DFT results

Formula & Space group & Functional & Volume per atom [A^3/atom] & observed \\
\hline
Ir$_3$Mn$_3$Zr$_3$SiGe$_2$ & Imm2 & r2SCAN & 14.7 & - \\
PdHfSi & P$\bar{6}$2m & PET-OMat-S (machine-learned potential) & 16.4 & PdHfSi (Pnma): volume = 16.05 Å³/atom (diffraction) \\
TiCdN$_2$ & Pna2$_1$ & r2SCAN & 14.0 & - \\
ZnPt$_4$Sc$_5$ & P4/mmm & r2SCAN & 17.8 & - \\
Mo$_3$CP & Cmcm & HSE06 & 12.5 & - \\
PdAuAgIn & I-4m2 & SevenNet-l3i5 (machine-learned potential) & 18.0 & - \\
CdSiO3 & R-3 & AM05 & 10.5 & CdSiO3 (P21/c): volume = 12.62 Å³/atom (293 K, diffraction) \\
UCuC2 & P4/nmm & PBEsol & 11.1 & - \\
Sn$_2$Ge$_3$Si & Cm & r2SCAN & 26.0 & - \\
AlAg$_4$ & I4/m & EAM (force field) & 16.9 & - \\
SnRhCoSc & Pmmm & HSE06 & 16.1 & - \\
Ti$_6$ZrSb$_6$ & P6/mmm & r2SCAN & 20.0 & - \\
InAu$_3$Mg$_4$ & R$\bar{3}$m & r2SCAN & 18.5 & - \\
Mo$_3$WP$_6$As$_2$ & Cm & HSE06 & 15.0 & - \\
MoScO$_2$ & R$\bar{3}$m & MACE-MPA-0 (machine-learned potential) & 14.4 & - \\
Hg$_2$BeCdTe$_4$ & I$\bar{4}$2m & PET-MAD-S 1.6 (machine-learned potential) & 31.6 & - \\